{"formula": "Zn6S3Se2Te", "sg": "No. 160", "xc": "GGA-PBEsol", "remark": "doubtful: the gap is so narrow that the bands may be inverted", "average electron effective mass [m_0]": 0.12}
{"formula": "LuZrTi2P2", "sg": "I4mm", "case": "-1.5% biaxial strain in the (001) plane", "xc": "r²SCAN", "strain along the (001) plane normal [%]": 0.842}
{"formula": "Cs2InAs", "sg": "No. 38", "xc": "GGA-PBEsol", "mean atomic volume [Å^3/atom]": 41.9}
{"formula": "Zr4Ta4SiGe3", "sg": "No. 38", "xc": "MACE-MPA-0 (machine-learned potential)", "lowest zone-centre optic mode frequency (negative when imaginary) [1/cm]": -29.04}
{"formula": "ScRh2Si2", "sg": "No. 139", "xc": "SevenNet-0 (machine-learned potential)", "remark": "without LO-TO splitting", "maximum zone-center phonon frequency (no LO-TO splitting) [1/cm]": 480}
{"formula": "RhPt5", "sg": "No. 12", "xc": "r²SCAN", "E_f [eV/atom]": -0.01}
{"formula": "YCoSi", "sg": "No. 129", "xc": "PET-OMat-S (machine-learned potential)", "bulk modulus [GPa]": 90}
{"formula": "Lu4Se5S", "sg": "P-1", "case": "on the lattice of Y4Se5S", "xc": "TPSSh", "calculated band gap [eV]": 2.02}
{"formula": "FeCuO", "sg": "No. 129", "xc": "WC", "remark": "not the ground state", "net spin moment [μ_B/atom]": 1.02}
{"formula": "Fe2Co", "sg": "No. 139", "case": "under 16 GPa", "xc": "MEAM (force field)", "mean atomic volume [Å^3/atom]": 10.9}
{"formula": "half-Heusler MgAuSn", "sg": "No. 216", "xc": "DFT-LDA", "mean atomic volume [Å^3/atom]": 21.4, "experiment": "volume = 21.95 Å³/atom (diffraction)"}
{"formula": "orthorhombic Cu2ZnSiS4", "xc": "HSE", "a-axis lattice constant [Å]": 7.354, "lattice parameter b [Å]": 6.481, "c lattice constant [Å]": 6.152, "volumetric mass density [g/cc]": 3.951, "mean NN distance [Å]": 2.205, "mean nearest-neighbour (NN) distance of sulfur for a coordination number of 4 [Å]": 2.287, "experiment": "a = 7.437, b = 6.4, c = 6.139 Å (296 K, diffraction, on the paper's own axes), density = 3.94 g/cm³ (orthorhombic wurtz-stannite, observed)"}
{"formula": "Sr2CdMoO6", "sg": "I4/m", "case": "on the lattice of Sr2ZnMoO6", "xc": "HSE", "calculated band gap [eV]": 3.79}
{"formula": "Cd3Zn3SeOTe4", "sg": "No. 8", "xc": "r2SCAN+D3(BJ)", "remark": "doubtful: it includes the strain energy of another functional's geometry", "ΔH_mix relative to Cd3Zn3Se2Te4 (Cm) and Cd3Zn3O2Te4 (Cm) [meV/atom]": 35.31}
{"formula": "CdSe", "sg": "P3121", "xc": "r²SCAN", "mean atomic volume [Å^3/atom]": 25.6, "experiment": "CdSe (P63mc): volume = 28.05 Å³/atom (diffraction)"}
{"formula": "LiAgSO4", "sg": "I-4", "xc": "r²SCAN", "average electron effective mass [m_0]": 0.62}
{"formula": "Y3LuB4", "sg": "Cm", "xc": "HSE", "DOS within ~0.4 eV of E_F [states/eV per atom]": 0.488}
{"formula": "SiC", "sg": "No. 24", "case": "biaxially strained by -1% in the (001) plane", "xc": "HSE", "calculated band gap [eV]": 0.16, "experiment": "unstrained SiC (4H, P63mc): band gap = 3.26 eV (indirect)"}
{"formula": "SrGeS2", "sg": "No. 166", "xc": "vdW-DF2", "average electron effective mass [m_0]": 0.30}
{"formula": "In2Ga2AlSb5", "sg": "Imm2", "xc": "GGA-PBEsol", "lowest zone-centre optic mode frequency (negative when imaginary) [1/cm]": 34.44, "κ_l,avg (300 K) [W/mK]": 9.799, "average κ_L at room temperature (isotopically pure) [W/mK]": 9.860}
{"formula": "Ga5P2As2Sb", "sg": "No. 160", "case": "biaxially strained by +1% in the (10-10) plane", "xc": "PBEsol0+SOC", "calculated band gap [eV]": 0.89}
{"formula": "TiNbMg", "sg": "No. 44", "xc": "r²SCAN", "λ": 0.347, "300 K electron mean free path [nm]": 6.338}
{"formula": "GaAl3Sb4", "sg": "Pmm2", "xc": "HSE", "E_f [eV/atom]": -0.28}
{"formula": "YAgSe2", "sg": "No. 113", "xc": "r²SCAN", "mean atomic volume [Å^3/atom]": 24.6}